Simulation summary

compound & symmetry & case & functional & V/N [Å^3/atom] & experimental value \\
\hline
orthorhombic NKN & Pmma, no. 51 & 2 + 2 superlattice & SevenNet-0 (machine-learned potential) & 13.1 & - \\
orthorhombic AuCaZn & Pnma, no. 62 & - & SevenNet-l3i5 (machine-learned potential) & 21.9 & - \\
hexagonal AlSb$_{2}$Sc & P6$_{3}$mc, no. 186 & - & r2SCAN meta-GGA & 28.3 & - \\
tetragonal Al$_{4}$PdRh & P4/mmm, no. 123 & 1 + 1 superlattice & MACE-MPA-0 (machine-learned potential) & 17.1 & - \\
RbAgCdSe2 & I-4m2 & - & r2SCAN meta-GGA & 27.7 & - \\
tetragonal Ge$_{2}$HfSe$_{8}$Zr & I$\bar{4}$, no. 82 & - & r2SCAN meta-GGA & 22.9 & - \\
orthorhombic AgAuIn$_{2}$ & Pmc2$_{1}$, no. 26 & 1 + 1 superlattice & DFT (PBEsol) & 20.8 & - \\
hexagonal As$_{2}$SrZr & P6$_{3}$/mmc, no. 194 & - & r2SCAN meta-GGA & 25.0 & - \\
Au2InSn & P-6m2 & 3 + 3 superlattice & DFT (PBEsol) & 22.2 & - \\
FeCoNi3 & R3m & - & EAM (force field) & 11.1 & - \\
trigonal Ge$_{2}$Hf$_{3}$NZr$_{3}$ & P$\bar{3}$1m, no. 162 & 2 + 2 superlattice & HSE06 hybrid DFT & 20.0 & - \\
monoclinic AuInPd$_{3}$ & C2/c, no. 15 & - & DFT (PBEsol) & 15.9 & - \\
orthorhombic Ca$_{2}$Ga$_{4}$GeSn & Cmmm, no. 65 & - & vdW-DF2 & 24.9 & - \\
monoclinic BiBr$_{2}$SbSr$_{4}$ & P2$_{1}$/m, no. 11 & 2 + 2 superlattice & PET-OMat-S (machine-learned potential) & 38.4 & - \\
D023 zirconium trialuminide & - & - & r2SCAN meta-GGA & 17.2 & volume 17.26 Å³/atom (diffraction) \\
monoclinic As$_{2}$TaW & P2$_{1}$/c, no. 14 & 2 + 2 superlattice & MS-PBEl & 16.8 & - \\
monoclinic BrClO$_{4}$Sb$_{2}$Sr$_{2}$ & Pm, no. 6 & 1 + 1 superlattice & r2SCAN meta-GGA & 22.0 & - \\
orthorhombic PtZr & Cmcm, no. 63 & - & MACE-MPA-0 (machine-learned potential) & 19.4 & PtZr (Pm-3m): volume 18.13 Å³/atom (diffraction) \\
tetragonal Si$_{3}$Sn & I$\bar{4}$2d, no. 122 & - & SCAN & 23.2 & - \\
In2Au4BiSb & Amm2 & 1 + 1 superlattice & BEEF-vdW & 24.1 & - \\
A15 Mo3Ge & Pm-3n & - & LAK & 15.6 & - \\
orthorhombic CuIrNbRu & Pmmm, no. 47 & - & DFT (PBEsol) & 14.0 & - \\
monoclinic Co$_{2}$FeMnSi$_{2}$ & P2$_{1}$/c, no. 14 & 2 + 2 superlattice & PET-OMat-S (machine-learned potential) & 11.6 & - \\
orthorhombic AlHfZr & Amm2, no. 38 & 1 + 1 superlattice & r2SCAN meta-GGA & 20.3 & - \\